Calculated properties

[HISS] CaO(0001) slab [P6_3/mmc], 9.5 Å film: calculated band gap = 4.89 eV; vs lab value: bulk CaO (Fm-3m): band gap 6.9 eV (direct, from optical data)
[LDA] SrS2(010) slab [C2/c], 11.2 Å film: calculated band gap = 1.20 eV; vs lab value: SrS2 (C2/c): band gap 2.47 eV (nanostructure, diffuse reflectance)
[HSE06] YSc2Ir3 [P4/mmm]: calculated band gap = 0.00 eV
[MS-B86bl] Ti2NbSn(001) slab [Cmcm], 9.4 Å film: calculated band gap = 0.00 eV
[HSE06] Ti4AuAsN2(11-20) slab [P-6m2], 4.6 Å film: calculated band gap = 0.00 eV
[HSE06] CoPtCu2(110) slab [P4mm], 3.8 Å film: calculated band gap = 0.00 eV
[HSE12] SrYAuSe3(010) slab [P2_1/m], 6.1 Å film: calculated band gap = 2.14 eV
[HSE06] Ca3Zn4(010) slab [Immm], 4.4 Å film: calculated band gap = 0.00 eV
[rev-vdW-DF2] Ru(0001) slab [R-3m], 17.1 Å film: calculated band gap = 0.00 eV; vs lab value: bulk Ru (phase not stated): band gap 0 eV (a metal, no gap)
[HSE06] CdHg4ZnS6 [Cm], (010) surface, 12.2 Å film: calculated band gap = 1.65 eV
[MS-B86bl] Ta2WTiC4, thin film exposing the (100) face, about 9 Å thick: calculated band gap = 0.00 eV
[r2SCAN] YSc3Ge8 [C222]: calculated band gap = 0.00 eV
[HSE12s] ScPt4Al3 [R-3m], (11-20) surface, 10.7 Å film: calculated band gap = 0.00 eV
[r²SCAN+D3(BJ)] HgSrO2 [R-3m]: calculated band gap = 2.88 eV
[PBEsol] antifluorite Rb2O: calculated band gap = 1.48 eV
[HSE06] Ba2CuAu4Sb3 [P-4m2]: calculated band gap = 0.00 eV
[HISS+SOC] stannite Ag2CdGeSe4: calculated band gap = 1.16 eV
[r2SCAN] Mo2C(110) slab [Pnnm], 10.4 Å film: calculated band gap = 0.00 eV; vs lab value: bulk Mo2C (phase not stated): band gap 0 eV (a metal, no gap)
[r2SCAN] AlNbO4 [C2/c]: calculated band gap = 3.14 eV
[PBEsol] CsNiCl3-type RbCoCl3: calculated band gap = 0.00 eV
[PBEsol] NbCo(010) slab [Pnma], 7.9 Å film: calculated band gap = 0.00 eV
[HSE06] YAgSe2(11-20) slab [P-3m1], 16.1 Å film: calculated band gap = 2.31 eV
[HSE06] NiCu2 [P-3m1], (0001) surface, 12.2 Å film: calculated band gap = 0.00 eV
[evGW0@PBEsol] FeSi-type OsSi [P213]: calculated band gap = 0.90 eV; vs lab value: band gap 0.34 eV (cubic FeSi type, 300 K)
[r²SCAN+D3(BJ)-ATM] perovskite YGaO3(100) slab, 11.1 Å film: calculated band gap = 3.39 eV
[HSE06] In4Bi3SbO8 [R-3m]: calculated band gap = 0.00 eV
[PBEsol] Ag4SnSb(101) slab [P4/mmm], 13.6 Å film: calculated band gap = 0.00 eV
[r2SCAN] RhCo(001) slab [P2/m], 12.6 Å film: calculated band gap = 0.00 eV
[PBEsol] Al2Ga3P5 [Imm2]: calculated band gap = 1.44 eV
[r²SCAN+SOC] YAuCuSi2 [I-4m2], (100) surface, 12.1 Å film: calculated band gap = 0.00 eV
[HSE06] Bi4Al3GaO12 [P2]: calculated band gap = 3.44 eV
[HSE06] SrZrPI [R3m], (11-20) surface, 8.1 Å film: calculated band gap = 0.27 eV